With PBEsol, we obtain for TaMoAs₂ (101̄0) (space group No. 164) (5.7 Å thick film) a DOS near EF (about ±0.2 eV) of 0.842 states/eV per atom.

With HISS+SOC, we obtain for HfPtNiIn (110) (space group No. 216) (6.8 Å thick film) a DOS near EF (about ±0.2 eV) of 0.357 states/eV per atom.

With optB88-vdW, we obtain for a sheet of HfSbSe4 (space group C2/m) (1 layer) a DOS near EF (about ±0.2 eV) of 0.427 states/eV per atom.

With HSE06, we obtain for TiCoPtGa (100) (space group No. 119) (7.7 Å thick film) a DOS near EF (about ±0.2 eV) of 0.442 states/eV per atom.

Calculations on BaYBi (100) (space group No. 139) (9.8 Å thick film) with GAM yield a DOS near EF (about ±0.2 eV) of 1.326 states/eV per atom.

Calculations on MgCuP (101̄0) (space group No. 189) (10.9 Å thick film) with r²SCAN yield a DOS near EF (about ±0.2 eV) of 0.082 states/eV per atom.

With HSE06, we obtain for La4InGa2 (space group R-3m) a DOS near EF (about ±0.2 eV) of 0.848 states/eV per atom.

With HSE06, we obtain for Fe₃PtPd₂ (110) (space group No. 47) (8.7 Å thick film) a DOS near EF (about ±0.2 eV) of 0.308 states/eV per atom, a spin polarization P close to the Fermi level of -25.16 % and a largest local magnetic moment (spin contribution) of 3.560 μ_B.

Calculations on Ca₄FeO₅ (space group No. 87) with TASK (remark: doubtful: the run may have ended in a false, metastable or unconverged electronic or spin state) yield a DOS near EF (about ±0.2 eV) of 0.363 states/eV per atom and a spin polarization P close to the Fermi level of -100 %.

With HSE06, we obtain for a thin (110)-oriented layer of ScPtSn (thickness ≈ 9 Å) a DOS near EF (about ±0.2 eV) of 0.433 states/eV per atom.

Measurements on Ni0.5Pt0.5 (alloy, Fm-3m) find an ordered moment of 0.28 μB (for Ni, magnetic diffuse neutron scattering). With HSE06, we obtain for NiPt (space group No. 156) a DOS near EF (about ±0.2 eV) of 0.340 states/eV per atom, a spin polarization P close to the Fermi level of -16.67 % and a largest local magnetic moment (spin contribution) of 1.350 μ_B.

Calculations on NbPt₂ (space group No. 71) with r2SCAN-L yield a DOS near EF (about ±0.2 eV) of 0.566 states/eV per atom and an average electron speed at the Fermi level of 6.077 10⁵ m/s.

Calculations on Ti₄AuC₂As (112̄0) (space group No. 187) (4.6 Å thick film) with r2SCAN+SOC yield a DOS near EF (about ±0.2 eV) of 0.590 states/eV per atom.

Calculations on InTeS₂ (101̄0) (space group No. 166) (10.9 Å thick film) with HSE06 yield a DOS near EF (about ±0.2 eV) of 0.138 states/eV per atom.

Calculations on the (110) surface of Ta5W (space group P4/mmm) (6.9 Å film) with r2SCAN+SOC yield a DOS near EF (about ±0.2 eV) of 1.186 states/eV per atom.

With HSE06, we obtain for a thin (110)-oriented layer of Zr₂FeIn (around 9 Å in thickness, indices relative to the ordered structure's axes) a DOS near EF (about ±0.2 eV) of 0.387 states/eV per atom, a spin polarization P close to the Fermi level of 13.32 % and a largest local magnetic moment (spin contribution) of 2.348 μ_B.